First-principles data

According to PBEsol, cubic LiLu2Pt in Fm-3m has an electronic DOS in a window of about ±0.2 eV centered on the Fermi energy of 0.702 states/eV per atom and a mean Fermi speed of 3.177 10⁵ m/s. According to r²SCAN, LaPd2Ga3 in P6/mmm has a formation energy from the elements of -0.81 eV atom⁻¹. According to PBEsol, monoclinic PbZrTa2Se8 in Cm (remark: doubtful: the gap is so narrow that the bands may be crossed or inverted) has a computed E_gap of 0.02 eV. Experimentally, NiO (Fm-3m) has a C12 of 125 GPa, a C44 of 105 GPa, an ordered moment of 1.77 μB (for Ni), a Poisson's ratio of 0.28 (single crystal, 298 K), a longitudinal speed of sound of 6.58 km/s (298 K) and a transverse speed of sound of 3.68 km/s (293 K). At the PBEsol level, cubic NiO in Fm-3m (remark: not the ground state) shows a single-crystal elastic constant C12 of 147.3 GPa, a single-crystal elastic constant C44 of 48.11 GPa, a maximum spin magnetic moment on a single atom of 0.970 μ_B, a Hill-averaged Poisson ratio of 0.371, a polycrystalline P-wave velocity of 6.022 km/s and a shear sound speed (polycrystalline) of 2.724 km/s. At the PBEsol level, monoclinic Mo3WO8 in P2/m shows a calculated density of 7.631 g cm⁻³, a mean distance to the closest neighbouring atom of 1.955 Å, a unit-cell parameter a of 4.920 Å, a lattice constant b of 2.697 Å, a lattice parameter c of 9.836 Å and a conventional unit-cell parameter β of 90.10 degrees. At the r²SCAN+D3(BJ) level, a nanosheet of SnSSe (ε_biax = +1.5% in plane) (remark: doubtful) shows a mh* (harmonic average over directions) of 1.008 m_0. At the PBEsol level, trigonal CuCd5O6 in P31m shows a magnetization M of 0.08 μB per atom. Measurements on As (R-3m) find a volume of 21.53 Å³/atom (diffraction). According to PBE, cubic As in Pm-3m has a V/N of 20.3 Å³ per atom. At the MACE-MPA-0 (machine-learned potential) level, monoclinic Pb2SSe in C2/m shows a G_VRH of 22.90 GPa, an E_Hill of 58.96 GPa, a Hill-averaged Poisson ratio of 0.287, a polycrystalline P-wave velocity of 3.181 km/s, a shear sound speed (polycrystalline) of 1.737 km/s and a Debye temperature (elastic) of 188.3 K. At the r²SCAN+rVV10 level, monoclinic Ta2PtNiSi2 in P2_1/m (remark: doubtful: it includes the strain energy of another functional's geometry) shows a formation energy from the elements of -0.75 eV atom⁻¹. At the PBEsol level, Sn3Si3C4Ge2 in Cm (+3% biaxial strain in the (001) plane) shows a longest Ge bond length in the first coordination shell of 2.632 Å and a (001) out-of-plane strain of -2.168 %. According to SevenNet-l3i5 (machine-learned potential), orthorhombic FeBiBr in Pmn2_1 has a V/N of 22.0 Å³ per atom.